DFT results

Compound, Space group, System, measured, Theory, Remark, Result
hexagonal Ag₂O, P-3m1, -, Ag2O (Pn-3m): volume = 17.98 Å³/atom (diffraction), GGA-PBE, -, volume 15 Å³/atom
TlInP2, R3m, -, -, PBE+D4, -, formation energy 0.0 eV/atom
AlI₃, -, "two-dimensional (2D) nanosheet, +2% biaxial strain in its plane", -, r2SCAN+D3(BJ), -, ionization energy 6.6 eV
BrNTa, P3m1, -, -, PBE+D3(BJ), -, lattice constant a 3.252 Å; lattice constant c 22.45 Å; density 8.879 g/cm³; mean distance to the nearest neighbour 2.271 Å; shortest distance from N to its first shell of neighbours 1.707 Å; longest distance from N to its first shell of neighbours 2.066 Å
Cr₂HgS₄, Fd-3m, -, "ordered moment = 2.71 μB (for Cr, 4.2 K)", WC, -, density of states within about 0.4 eV of the Fermi level 0.247 states/eV per atom; spin polarisation near the Fermi level 88.24 %; largest spin moment on one atom 2.687 μB
NiSi₄Ti₃, Pm, -, -, GGA-PBEsol, -, density of states within about 0.2 eV of the Fermi level 0.486 states/eV per atom
AlIrRh₂, P4/mmm, on the lattice of IrCo2Al, -, GGA-PBEsol, doubtful, density of states within about 0.2 eV of the Fermi level 0.967 states/eV per atom
AsGaP₂, -, "two-dimensional (2D) nanosheet, +0.75% uniaxial strain along a shortest lattice vector", -, HSE06@PBE, doubtful, electron affinity 5.0 eV
FePt, R-3m, -, FePt (P4/mmm): ordered moment = 2.8 μB (for Fe), GGA-PBE, -, density of states within about 0.2 eV of the Fermi level 0.755 states/eV per atom; mean Fermi velocity 4.455 10⁵ m/s; spin polarisation near the Fermi level -51.23 %; largest spin moment on one atom 2.913 μB
ordered W₀.₂₅Mo₀.₇₅Se₂, P-6m2, -, -, PBE+D3(BJ), -, lowest optical phonon at the zone centre (negative if imaginary) 19.59 cm⁻¹
ScInN2, R-3m, -1% biaxial strain in the (10-10) plane, -, MACE-MPA-0 (machine-learned potential), -, lowest optical phonon at the zone centre (negative if imaginary) 97.92 cm⁻¹
B₂La₃N₃Ni₂, I4/mmm, -, "band gap = 0 eV (a metal, no gap)", rSCAN, -, calculated band gap 0.0 eV
MnAl6, Cmcm, +0.75% biaxial strain in the (001) plane, -, GGA-PBE, -, "density of states within about 0.4 eV of the Fermi level 0.343 states/eV per atom; energy relative to the unstrained cell 1.120 meV/atom; mean in-plane stress, positive in tension 1.529 GPa"
TaSbCl, P3m1, -, -, vdW-DF-cx, -, density of states within about 0.2 eV of the Fermi level 0.427 states/eV per atom; mean Fermi velocity 5.315 10⁵ m/s
TiSnS4, P3m1, -, -, MACE-MPA-0+D3(BJ) (machine-learned potential), without LO-TO splitting, highest zone-center phonon frequency 358 cm-1
ordered Mg₀.₇₅Cd₀.₂₅O, Pm-3m, -, -, PET-OMAD-S (machine-learned potential), -, volume 11 Å³/atom